formula, space group, case, method, remark, result, measured
ScGe2SbTe5, P3m1, "+1% uniaxial strain along [11-20], other dimensions held", rev-vdW-DF2, -, reciprocal of the direction-averaged inverse hole effective mass 0.142 mₑ; E(ε) − E(0) 0.688 meV per atom; uniaxial stress σ (positive in tension) 0.800 GPa, -
Li2SnN2 (lithium tin nitride), P-3m1, +3.38% shear strain between [0001] and [1-100], PBE, -, calculated band gap 2.08 eV, -
Pt6PbSi2 (platinum lead silicide), P-62m, on the lattice of Pt6GeSi2, PBEsol, -, avg. NN distance rNN 2.439 Å; average Pb-site bond length (9 nearest neighbors) 2.643 Å, -
cassiterite (SnO2), -, -2% uniaxial strain along [001], SevenNet-l3i5+D3(BJ) (machine-learned potential), -, lowest optical phonon frequency at Γ (imaginary shown as negative) 94.77 1/cm, -
O3-NaCoO2, -, -, LAK, -, ΔEf -1.73 eV per atom, -
W3GeSi5, Fmm2, "-3% uniaxial strain along [001], other dimensions held", LAK, doubtful, "near-Fermi-level density of states (DOS, window half-width ≈ 0.2 eV) 0.065 states/eV per atom", -
Pt2Si3 (platinum silicide), P6_3/mmc, +1.6% biaxial strain in the (0001) plane, PBE, -, "near-Fermi-level density of states (DOS, window half-width ≈ 0.2 eV) 0.317 states/eV per atom; E(ε) − E(0) 7.928 meV per atom; mean biaxial stress (tension positive) 4.785 GPa", -
KBiTe2 (potassium bismuth telluride), R-3m, +0.8% biaxial strain in the (0001) plane, PBE, -, E(ε) − E(0) 0.702 meV per atom; mean biaxial stress (tension positive) 0.367 GPa, -
ordered Hg0.8Zn0.2Se, R3m, -1% uniaxial strain along [0001], PBEsol, -, cell length a 4.283 Å; c-axis lattice parameter 52.02 Å; crystal density 7.610 g/cm^3; avg. NN distance rNN 2.588 Å; shortest Zn–neighbor distance in the first coordination shell 2.435 Å; largest Zn–ligand distance in the first coordination shell 2.551 Å, -
Na4TiP2O9, Cmme, +6.75% shear strain between [010] and [100], PBE, -, calculated lowest direct band-gap energy E_dir 2.944 eV, -
MoSiC2, P3m1, -, PBE, -, volume per atom 11.7 Å^3/atom, -
ordered Ba0.5Sr0.5TiO3, Amm2, at 8 GPa, r2SCAN, -, electron band mass 0.59 mₑ, -
Ti3Co3Ge2Si, P-62m, "+1% biaxial strain in the (0001) plane, other dimensions held", PBE, -, calculated band gap 0.00 eV, -
Al2NP, P3m1, -1% biaxial strain in the (0001) plane, PBEsol, -, lowest optical phonon frequency at Γ (imaginary shown as negative) 144.7 1/cm, -
YSc2N3 (yttrium scandium nitride), I4/mmm, -, LAK, doubtful, electron band mass 0.27 mₑ, -
WIrO4 (tungsten iridium oxide), Cmmm, -2.4% uniaxial strain along [010], optB88-vdW, -, volume per atom 11.2 Å^3/atom, -
CrMoO6 (chromium molybdenum oxide), -, two-dimensional (2D) nanosheet, PBE, -, ΔEf -1.66 eV per atom, -
Bi4AsTe4Cl, C2/m, -, PBE+D3(BJ), -, volume per atom 31.3 Å^3/atom, -
In3As2Sb, P3m1, -, r2SCAN, -, ΔEf -0.32 eV per atom, -
ZrSnTe4, P-3m1, -, rVV10, -, volume per atom 32.7 Å^3/atom, -
ordered Hf0.75Zr0.25O2, Amm2, -, BLYP, -, volume per atom 11.8 Å^3/atom, -
ordered SrHf0.5Ti0.5O3, Pmm2, -, PBEsol, without LO-TO splitting, top zone-centre optical mode 781 1/cm, -
Nb3WS4Se4, -, "two-dimensional (2D) nanosheet, +3% uniaxial strain in its plane, at right angles to a shortest lattice vector, other dimensions held", LDA, doubtful, electron work function 5.85 eV, -
ZnTe, F-43m, +1.5% biaxial strain in the (110) plane, PBE, without LO-TO splitting, top zone-centre optical mode 166 1/cm, "unstrained ZnTe (zinc blende, F-43m): highest zone-centre phonon = 177 cm⁻¹ (single crystal, 300 K, off-resonance Raman)"